Computed values

Task: estimate the PET-OMat-S (machine-learned potential) result for orthorhombic Ni<sub>2</sub>Pd<sub>3</sub>PtFe<sub>2</sub> (Pmmm, No. 47).
Answer: lowest optical phonon frequency at Γ (imaginary shown as negative) 86.20 cm^-1

Task: estimate the PET-MAD-S 1.6+D3(BJ) (machine-learned potential) result for C22H12S4 (P-1) (at 2 GPa).
Answer: volume per atom 9.7 Å3/atom
In the lab, C22H12S4 (P-1) at ambient pressure shows a volume of 10.92 Å³/atom (93 K, diffraction).